When MgRb2Cl2Br2 (space group I4/mmm) is calculated with optPBE-vdW, the B0 is 22 GPa.

We ran PET-OMat-S+D3(BJ) (machine-learned potential) on C18H10F3NO6S4 (space group P-1) (at 2 GPa) and found that its minimum optical phonon frequency ω_min at the Γ point (imaginary modes negative) is 39.97 cm⁻¹.

We ran r2SCAN+D3(BJ) on C6H4S4 (space group P21/c) (at 1.5 GPa) (remark: without LO-TO splitting) and found that its highest phonon wavenumber at q = 0 (without LO–TO splitting) is 3237 cm⁻¹.

We ran PET-OMat-S (machine-learned potential) on bismuth oxide fluoride (space group R-3m) and found that its cell volume per atom is 16 Å^3/atom. When BiOF (P4/nmm) is measured, the volume is 14.57 Å³/atom (diffraction).

When Sc2OsAu (space group P4/mmm) is calculated with r2SCAN, the ΘD (elastic) is 286.5 K.

We ran MACE-MPA-0 (machine-learned potential) on Sn2Cu3Co3 (space group Pmmm) (-2% [010] uniaxial strain) and found that its ΔE vs. the undeformed cell is 1.260 meV per atom and its uniaxial tensile stress (negative in compression) is -1.470 GPa.

When Hf2VRu (space group P4/mmm) is calculated with PBEsol (remark: not the ground state), the cell volume per atom is 17 Å^3/atom.

When C10H10Cl6IN2P (space group C2/m) is calculated with HSE06+D3(BJ) (remark: without LO-TO splitting), the highest phonon wavenumber at q = 0 (without LO–TO splitting) is 3241 cm⁻¹.

When CuNpAsO (space group P4/nmm) is calculated with LDA, the net magnetic moment μ is 0.8 μB per atom.

We ran rev-vdW-DF2 on Au2Zr (space group Cmmm) and found that its N(E) within ~0.4 eV of EF is 0.590 states/eV per atom.

When In2AgMnTe4 (space group I-42m) is calculated with LDA, the N(E) within ~0.2 eV of EF is 0.357 states/eV per atom, the spin polarisation near the Fermi level is -79.81 % and the largest atomic spin magnetic moment is 3.704 Bohr magnetons.

We ran PET-OMat-S (machine-learned potential) on BaSc2Te4O12 (space group P-1) and found that its cell volume per atom is 18 Å^3/atom.

We ran SevenNet-l3i5 (machine-learned potential) on GaCdMn2 (space group P4/mmm) and found that its cell volume per atom is 15 Å^3/atom.

We ran HISS on Ni5B2 (space group Cmmm) (nonmagnetic calculation) and found that its cell volume per atom is 9 Å^3/atom.

We ran r2SCAN+D3(BJ) on C5H8NO3PS (space group P21/c) and found that its lattice constant a is 7.770 Å, its cell parameter along the b axis is 10.85 Å, its c-axis length is 9.038 Å, its density is 1.690 g/cm3, its average nearest-neighbor distance is 1.157 Å and its β angle of the conventional unit cell is 95.12 degrees.

When B20 manganese monogermanide (FM configuration) is calculated with AM05, the N(E) within ~0.2 eV of EF is 0.728 states/eV per atom, the spin polarisation near the Fermi level is 10.44 % and the largest atomic spin magnetic moment is 1.867 Bohr magnetons. Experimentally, MnGe (P213) has an ordered moment of 1.81 μB (for Mn, in a model of a helix of constant moment, at 1.8 K, by neutron diffraction, on a powder).

When MnKOSe (space group P4/nmm) is calculated with PET-OMat-S (machine-learned potential) (remark: not the ground state), the minimum optical phonon frequency ω_min at the Γ point (imaginary modes negative) is 28.99 cm⁻¹.

We ran GAM on Hg5STe4 (space group Imm2) and found that its cell volume per atom is 37 Å^3/atom.

When HfZrTaTe6 (space group P3m1) is calculated with rev-vdW-DF2, the formation energy per atom is -0.7 eV per atom.

We ran PBEsol+DMFT on LiRu3C (space group Pm-3m) (on the lattice of LiFe3C) and found that its calculated VBM–CBM gap is 0.0 eV.

We ran PET-OMat-S (machine-learned potential) on ZnPb3S4 (space group Pmm2) (remark: without LO-TO splitting) and found that its highest phonon wavenumber at q = 0 (without LO–TO splitting) is 281 cm⁻¹.

When SnNi6Ca2C (space group R-3m) is calculated with N12, the N(E) within ~0.2 eV of EF is 0.547 states/eV per atom.

We ran r2SCAN on SnGe7C2 (space group I-4m2) (+1.5% [100] uniaxial strain) and found that its ΔE vs. the undeformed cell is 1.172 meV per atom and its uniaxial tensile stress (negative in compression) is 1.268 GPa.

When Hg3AsI3 (space group Pm) is calculated with r2SCAN, the B0 is 15 GPa.

When Zn2SrK2S4 (space group C2/m) is calculated with LDA (remark: doubtful: it includes the strain energy of another functional's geometry), the formation energy per atom is -1.3 eV per atom.

When Ag2Mg2SrBa (space group Cmcm) is calculated with PET-MAD-S 1.6 (machine-learned potential), the Voigt–Reuss–Hill shear modulus is 14.84 GPa, the Young's modulus (Voigt–Reuss–Hill average) is 38.26 GPa, the largest normal-mode wavenumber at the simulation cell's Brillouin-zone center is 232.6 cm⁻¹, the energy per atom referenced to the Fmm2 atomic arrangement is -0.789 meV per atom, the VRH Poisson's ratio is 0.289 and the polycrystalline longitudinal elastic wave velocity vl is 3.313 km/s.

When alpha-CrSr2O4 (↑↑↓) is calculated with BLYP (remark: doubtful: it includes the strain energy of another functional's geometry), the ΔE relative to the FM-initialised state is 45.70 meV per Cr atom.

When Mn4Co3Pd (space group P4/mmm) is calculated with PET-OMat-S (machine-learned potential), the B0 is 194 GPa.

When Sn2ZnO5 (space group C2/c) is calculated with MACE-MPA-0 (machine-learned potential), the minimum optical phonon frequency ω_min at the Γ point (imaginary modes negative) is -26.53 cm⁻¹.

We ran AM05 on VKCs2I6 (space group Fm-3m) and found that its net magnetic moment μ is 0.2 μB per atom.

We ran HSE06 on PdRuAs (space group F-43m) (remark: without LO-TO splitting) and found that its highest phonon wavenumber at q = 0 (without LO–TO splitting) is 248 cm⁻¹.

When Pt8Ir (space group I4/mmm) is calculated with AM05, the N(E) within ~0.2 eV of EF is 1.772 states/eV per atom.